{"compound": "dhcp palladium", "system": "initialized in the P63/mmc phase", "method": "GGA-PBEsol", "volume [Å3/atom]": 14.6, "experiment": "Pd (Fm-3m): volume = 14.71 Å³/atom (diffraction)"}
{"compound": "ordered Hf0.2Zr0.8N", "space_group": "R-3m, No. 166", "system": "+3% strain applied along the [0001] axis", "method": "optB88-vdW", "computed energy band gap [eV]": 0.00}
{"compound": "CdPb2SeTe2", "space_group": "I4mm, No. 107", "system": "(001)-plane biaxial strain: +3%", "method": "PET-MAD-S 1.6 (machine-learned potential)", "volume [Å3/atom]": 32.4}
{"compound": "HgO8Ta2Zr", "space_group": "Cm, No. 8", "method": "GGA-PBE", "heat of formation [eV per atom]": -2.46}
{"compound": "ordered Hf0.25Zr0.25Ti0.5O2", "space_group": "C222, No. 21", "method": "SevenNet-0 (machine-learned potential)", "heat of formation [eV per atom]": -3.25}
{"compound": "D019 GaTi3", "system": "ε = +1.5% along [11-20], all other strain components zero", "method": "HSEsol", "computed energy band gap [eV]": 0.00}
{"compound": "fluorite-type LuH2", "space_group": "Fm-3m", "system": "-1% biaxial strain in the (111) plane", "method": "r²SCAN", "DOS near EF (about ±0.2 eV) [states/eV per atom]": 0.180, "average vF [10⁵ m/s]": 7.713, "E(ε) − E(0) [meV atom⁻¹]": 2.070, "half-trace of the in-plane stress tensor (compression negative) [GPa]": -2.505}
{"compound": "NbTa2W3", "space_group": "Cmmm, No. 65", "system": "(001)-plane biaxial strain: +2%", "method": "r²SCAN", "DOS near EF (about ±0.2 eV) [states/eV per atom]": 0.701, "E(ε) − E(0) [meV atom⁻¹]": 13.22, "half-trace of the in-plane stress tensor (compression negative) [GPa]": 6.203}
{"compound": "WS2", "space_group": "P63/mmc", "system": "+1.2% biaxial strain in the (0001) plane", "method": "GGA-PBE", "conduction-band effective mass [m0]": 0.55}
{"compound": "Al3AsPSb", "space_group": "P3m1, No. 156", "system": "at the lattice parameters of Ga3PAsSb", "method": "HSE06", "computed energy band gap [eV]": 1.27}
{"compound": "C2PbSi2Sn", "space_group": "P3m1, No. 156", "method": "r²SCAN", "DOS near EF (about ±0.4 eV) [states/eV per atom]": 0.224}
{"compound": "HfNbSe6Sn", "space_group": "P3m1, No. 156", "method": "LDA", "remark": "doubtful: it includes the strain energy of another functional's geometry", "heat of formation [eV per atom]": -0.79}